DFT results

Compound; Space group; Case; Functional; Remark; Average volume per atom [Å3/atom]; observed
InGa2AlAs4; Pm; -0.75% uniaxial strain along [100]; PBEsol; -; 24.1; -
Cd3BeSeTe3; P3m1; -; HSE06; -; 30.4; -
Ge₂SnC₂; C2/m, #12; -; PBEsol; -; 14.6; -
C₇H₁₀O₅; P1, #1; -; r2SCAN+rVV10; doubtful; 8.3; volume = 8.71 Å³/atom (100 K, diffraction)
In₂Au₂Sn; P3m1, #156; -; PET-MAD-S 1.6 (machine-learned potential); -; 24.2; -
ordered PbZnS₁.₅Te₀.₅; Amm2, #38; 2 GPa; PBEsol; -; 25.9; -
NaAs3O4I2; Amm2; at 8 GPa; HSE06; -; 15.4; -
MnP-type SnPd; -; -; BEEF-vdW; -; 20.5; volume = 18.74 Å³/atom (diffraction)
MoPd4; I4/m; +2% biaxial strain in the (001) plane; MEAM (force field); -; 15.0; -
SrHfS3; R-3; -; revTPSS; -; 25.3; -
Zr₃Ni₄Ge₂Si₂; Immm, #71; -; r2SCAN; -; 14.5; -
Hf₃PO; Cmcm, #63; -; optPBE-vdW; -; 15.7; -
YHfPt₂; P4/mmm, #123; -; PBEsol; -; 19.3; -
Ag₂CaSiS₄; Pmn2₁, #31; -; r2SCAN; -; 23.2; -
Ba₂Li₆In; P3̄m1, #164; under uniaxial strain of +3% in the [0001] direction; r2SCAN+D3(BJ)-ATM; -; 28.9; -
TaNbN2; P-3m1; +0.75% biaxial strain in the (11-20) plane; PBEsol; -; 10.7; -
C₃H₅I₅NNb; Pna2₁, #33; -; rVV10; -; 23.3; -
CoNi5Si3; I-4m2; -; r2SCAN; -; 12.0; -
Rh₃Co; P6₃/mmc, #194; -; PET-OMat-S (machine-learned potential); -; 13.4; -
SrMg₂Ir₄Si₄; I4̄2m, #121; under uniaxial strain of -3% in the [100] direction; r2SCAN; -; 17.6; -
Sr₃Sc₂O₇; I4/mmm, #139; biaxially strained by +1.5% in the (001) plane; PBEsol; -; 14.6; -
Cs₂Au₂HfSe₄; C222, #21; -; PBEsol; -; 29.7; -
BaTiP2; R-3m; -; SCAN+rVV10; -; 22.5; -
Ni₂AuIn₂; P3m1, #156; -; MACE-MPA-0 (machine-learned potential); -; 17.5; -
ReWCr10; P-1; -; r2SCAN; -; 12.1; -
La₂TiZnAs₂O₂; P4̄m2, #115; -; SevenNet-l3i5 (machine-learned potential); -; 19.5; -
Mn₂Ni₂PdCu; I4mm, #107; -; r2SCAN; -; 12.8; -
B2 CoFe; Pm-3m; -; EAM (force field); -; 11.4; volume = 11.66 Å³/atom (diffraction)
In₇NP₆; I4̄m2, #119; -; r2SCAN; -; 24.0; -
CaAgSn2; P4/nmm; -; SOGGA; -; 23.5; -
Cu₂HgSiSTe₃; Cm, #8; -; HSE06; -; 25.9; -
Pd8Ga6SnGe; R3; -; r2SCAN; -; 15.3; -